DFT results

HSEsol gives tetragonal CoSb$_2$O$_6$ in P4$_2$/mnm, no. 136 (remark: in its own antiferromagnetic order) a net moment of 0.00 μB per atom.
DFT-LDA gives spinel NiCr$_2$O$_4$ in Fd$\bar{3}$m, no. 227 a net moment of 0.14 μB per atom. In experiments on NiCr2O4 (Fd-3m), the saturation moment per atom is 0.043 μB (spinel).
optB86b-vdW gives monoclinic KEuSiS$_4$ in P2$_1$, no. 4 an energy of formation of -1.37 eV per atom.
DFT (PBEsol) predicts that zinc-blende ZnS has a longitudinal speed of sound of 5.45 km/s, a transverse speed of sound of 2.87 km/s and a Debye temperature of 353 K. As measured, it has a longitudinal speed of sound of 5.398 km/s (295 K, Voigt-Reuss-Hill average of measured elastic constants), a transverse speed of sound of 2.776 km/s (295 K, Voigt-Reuss-Hill average of measured elastic constants) and a Debye temperature of 315 K (zincblende).
B3LYP predicts that smithsonite (ZnCO$_3$) has a computed band gap of 5.94 eV.
r2SCAN0 predicts that filled skutterudite PrRu₄P₁₂ (remark: 4f moments left out) has a net moment of 0.03 μB per atom.
RPBE predicts that BGO (Bi$_4$Ge$_3$O$_{12}$) has an elastic constant C33 of 78.8 GPa, an elastic constant C44 of 34.7 GPa and an elastic constant C66 of 34.7 GPa. Experiment gives it a C44 of 43.6 GPa (single crystal, 298 K).
optB86b-vdW predicts that RhSb3 in Im-3 has an isotropic shear modulus of 53.4 GPa, an isotropic Young's modulus of 135 GPa, an isotropic Poisson's ratio of 0.259, an elastic constant C11 of 181 GPa, an elastic constant C12 of 49.0 GPa and an elastic constant C13 of 49.0 GPa.
B3LYP gives K2NiF4-type Sr$_2$RuO$_4$ (remark: in its own antiferromagnetic order) a net moment of 0.00 μB per atom.
HSE06 hybrid DFT gives Cs2AgBiBr6 in Fm-3m a computed band gap of 2.22 eV. Experimentally, it has a band gap of 1.95 eV (double perovskite).
r2SCAN meta-GGA predicts that ulexite (NaCaB$_5$O$_6$(OH)$_6$·5H$_2$O) has an isotropic shear modulus of 18.7 GPa, an isotropic Young's modulus of 48.4 GPa, an isotropic Poisson's ratio of 0.293, an elastic constant C11 of 81.8 GPa, an elastic constant C12 of 18.8 GPa and an elastic constant C13 of 20.2 GPa.
vdW-DF2 predicts that tetragonal CdSiP$_2$ in I$\bar{4}$2d, no. 122 has an elastic constant C33 of 86.0 GPa, an elastic constant C44 of 49.8 GPa and an elastic constant C66 of 44.6 GPa.
r2SCAN+rVV10 gives rhombohedral Zn$_2$GeO$_4$ a computed least direct gap of 2.69 eV. Experimentally, Zn2GeO4 (R-3) has a band gap of 4.6 eV (willemite).
r2SCAN+D4 predicts that tetragonal LuNi$_2$B$_2$C in I4/mmm, no. 139 has an isotropic shear modulus of 85.6 GPa, an isotropic Young's modulus of 226 GPa, an isotropic Poisson's ratio of 0.319, an elastic constant C11 of 311 GPa, an elastic constant C12 of 178 GPa and an elastic constant C13 of 138 GPa. Experimentally, it has a C11 of 293.9 GPa (77 K, ultrasonic phase method) and a C12 of 163.4 GPa (77 K, ultrasonic phase method).
evGW0 gives SnGeS3 in P21/c (on the r2SCAN+rVV10 structure) a computed band gap of 2.66 eV. When it is measured, the band gap is 2.23 eV.
B3LYP predicts that Magnéli phase Ti$_4$O$_7$ has a computed least direct gap of 1.76 eV.
r2SCAN+D4 gives orthorhombic Cs$_4$Ge(P$_2$Se$_6$)$_2$ in Pca2$_1$, no. 29 a volume of 32.6 Å³ per atom. Experimentally, it has a volume of 32.01 Å³/atom (293 K, diffraction).
revTPSS gives triclinic Pb$_2$V$_2$O$_5$(SeO$_3$)$_2$ in P$\bar{1}$, no. 2 an energy of formation of -1.53 eV per atom.
optB86b-vdW gives chalcopyrite CdSiAs$_2$ an energy of formation of -0.10 eV per atom. When CdSiAs2 (I-42d) is measured, the formation enthalpy is -74.5 kJ/mol.
DD-r2SCANH with spin-orbit coupling predicts that red bronze KMo$_3$O$_9$ in C2/m, no. 12 (structure from r2SCAN relaxation) has a computed band gap of 1.24 eV.
vdW-DF-cx predicts that InTe-II (remark: without LO-TO splitting) has a top optical phonon of 92 cm⁻¹.
DFT (PBEsol) gives B2 CsI an elastic constant C33 of 24.9 GPa, an elastic constant C44 of 7.2 GPa and an elastic constant C66 of 7.2 GPa. In the lab, CsI (Pm-3m) shows a C44 of 6.2 GPa (single crystal, 298 K, adiabatic).
r2SCAN meta-GGA predicts that B2 IrAl in Pm-3m has a lattice constant a of 2.991 Å. In experiments on IrAl (Pm-3m), a = 2.988 Å (B2, Ir-rich, nominal 49 at.% Al, ingot alloy, XRD).
PET-MAD (a learned potential that was trained on r2SCAN), at its own relaxed structure and not DFT's gives Heusler Pd$_2$HfGa a volume of 16.1 Å³ per atom.
HSE06 hybrid DFT gives orthorhombic perovskite SrZrO$_3$ in Pnma, no. 62 (structure from r2SCAN relaxation) a computed band gap of 5.30 eV.
r2SCAN meta-GGA gives rutile FeF$_2$ a spin moment of Fe of 3.40 μB. In the lab, it shows an ordered moment of 4.05 μB (for Fe, at a low temperature).
SCAN predicts that cubic Ru$_2$MnGe in Fm$\bar{3}$m, no. 225 (remark: in its own antiferromagnetic order) has a net moment of 0.00 μB per atom.
G0W0@r2SCAN gives orthorhombic Cs$_2$HgSe$_2$ in Pbam, no. 55 (using the r2SCAN-rVV10 relaxed structure) a computed band gap of 3.74 eV. As measured, it has a band gap of 2.9 eV (powder, diffuse reflectance).
r2SCAN+U+rVV10 gives CrBr3 in R-3 (remark: without LO-TO splitting) a top optical phonon of 306 cm⁻¹. Experiment gives it a highest zone-centre phonon of 278 cm⁻¹ (rhombohedral BiI3 type, single crystal, Raman spectroscopy).
rVV10 gives orthorhombic Rb$_2$CuVS$_4$ in Fddd, no. 70 a volume of 26.3 Å³ per atom. Experiment gives it a volume of 26.55 Å³/atom (293 K, diffraction).
AM05 predicts that altaite (PbTe) has a volume of 33.8 Å³ per atom. As measured, PbTe (Fm-3m) has a volume of 33.73 Å³/atom (diffraction).
DFT (PBEsol) predicts that Co2FeSi in Fm-3m has a net moment of 1.32 μB per atom. Experiment gives it a saturation moment per atom of 1.5 μB (L2_1 Heusler).